| formula | space group | system | theory | calculated band-gap energy [eV] | experiment |
|---|---|---|---|---|---|
| Ga4TeSe3 | P3m1 | -0.75% uniaxial strain along [1-100] | HSE06@PBE | 1.15 | - |
| Li4GaBSb2 | R-3m, no. 166 | at 3 GPa | PBE | 0.00 | - |
| KLiTe | P4/nmm | +1% biaxial strain in the (001) plane | PBEsol | 2.48 | - |
| Ta-Nb-Mo-Al compound TaNb5Mo6Al4 | C2, no. 5 | -2.4% biaxial strain in the (001) plane | PBE | 0.00 | - |
| Be3CdS2Se2 | R3m, no. 160 | - | PBEsol | 1.00 | - |
| LiAsO3 (lithium metaarsenate) | R-3c, no. 167 | +1% biaxial strain in the (0001) plane | GLLB-SC | 4.98 | - |
| GaAlTe2 | - | sheet, +0.8% biaxial strain in its plane | PBEsol | 1.78 | - |
| zinc blende magnesium telluride | - | - | HSE06 | 3.19 | band gap 3.6 eV |
| Cr2Te3 | R-3 | - | PBE+D2 | 0.00 | - |
| ordered Mg0.5Zn0.5 | Pm-3m, no. 221 | at 7.5 GPa | AM05 | 0.00 | Mg0.5Zn0.5 (phase not stated) at ambient pressure: band gap 0 eV (metallic, no gap) |
| ordered MnSe0.5Te0.5 | R3m, no. 160 | spins alternating (0001) planes | HSEsol | 1.44 | MnSe0.5Te0.5 (alloy, P63mc): band gap 2.7 eV (film, UV-visible optical transmission) |
| PdGeO2 | R-3m | +2.4% biaxial strain in the (0001) plane, other dimensions held | r2SCAN | 0.00 | - |
| tin zinc selenide (SnZnSe2) | P-6m2, no. 187 | - | r²SCANh | 0.90 | - |
| 1T-tin disulfide | - | -0.5% biaxial strain in the (0001) plane | GW (G0W0 from PBE) | 2.12 | unstrained SnS2 (berndtite, P-3m1): band gap 2.1 eV |
| VWS2Se2 | - | 2D sheet | LDA | 0.00 | - |
| HfPtS2Se2 | - | 2D sheet | PBE0@PBE | 1.88 | - |
| strontium aluminum hafnium oxide (SrAl2HfO6) | R32, no. 155 | at 12 GPa | PBE | 4.06 | - |
| cubic cesium germanium trichloride | Pm-3m, no. 221 | - | PBEsol | 0.54 | - |
| cubic perovskite AlBiO3 | - | - | PBEsol | 1.54 | - |
| gallium yttrium nitride (Ga3YN4) | Cm, no. 8 | - | WC | 1.32 | - |
| TaTiCN | P4/mmm, no. 123 | - | TPSS | 0.00 | - |
| SnSSe | P6_3mc, no. 186 | - | HSE06+D3(BJ) | 0.00 | SnSSe (alloy, P-3m1): band gap 1.59 eV (nanostructure, diffuse reflectance) |
| InGaAlN3 | P3m1 | - | HSE06 | 1.82 | - |
| InHgB2C2 | P-3m1 | on the lattice of LiHgB2C2 | LDA | 0.00 | - |